{"compound": "ordered ZnTe₀.₅Se₀.₅", "space_group": "P4̄m2", "experiment": "ZnTe0.5Se0.5 (alloy, F-43m): band gap 2.12 eV", "method": "PBEsol+SOC", "computed band-gap energy [eV]": 0.50}
{"compound": "ordered MoSe₀.₇₅Te₁.₂₅", "space_group": "Pm", "system": "biaxial ε_∥ = -2%, (001) plane", "method": "DFT-LDA", "computed band-gap energy [eV]": 0.71}
{"compound": "InAlO₃", "space_group": "Cc", "method": "HSE06@PBE", "computed band-gap energy [eV]": 3.84}
{"compound": "GeSiO4", "space_group": "Pmn21", "method": "r2SCAN meta-GGA", "computed band-gap energy [eV]": 3.89}
{"compound": "ordered Sn₀.₂₅Ge₀.₇₅Se", "space_group": "Pm", "system": "-2.4% uniaxial deformation along [010]", "method": "DFT-LDA", "computed band-gap energy [eV]": 0.45}
{"compound": "MoV₃Se₈", "space_group": "C2/m", "method": "HSEsol", "computed band-gap energy [eV]": 0.00}
{"compound": "ordered Zr₀.₅Ti₀.₅Se₂", "system": "atomically thin sheet, biaxial strain ε_∥ = +2%", "method": "HSEsol", "computed band-gap energy [eV]": 0.49}
{"compound": "Ni₆In₂BiSb", "space_group": "Pmm2", "system": "biaxial ε_∥ = +1%, (100) plane", "method": "rSCAN", "computed band-gap energy [eV]": 0.00}
{"compound": "Ge3Zr2TiO9", "space_group": "Amm2", "method": "PBE0", "computed band-gap energy [eV]": 4.22}
{"compound": "PtMn", "space_group": "P4/mmm", "experiment": "band gap 0 eV (metallic, no gap)", "method": "RPBE", "computed band-gap energy [eV]": 0.00}
{"compound": "ordered Ta₀.₅Nb₀.₅P", "space_group": "Imm2", "system": "+1.5% uniaxial deformation along [010]", "method": "HSE06 hybrid DFT", "computed band-gap energy [eV]": 0.00}
{"compound": "In₂AlP₂As", "space_group": "P3m1", "method": "HSE03", "computed band-gap energy [eV]": 1.10}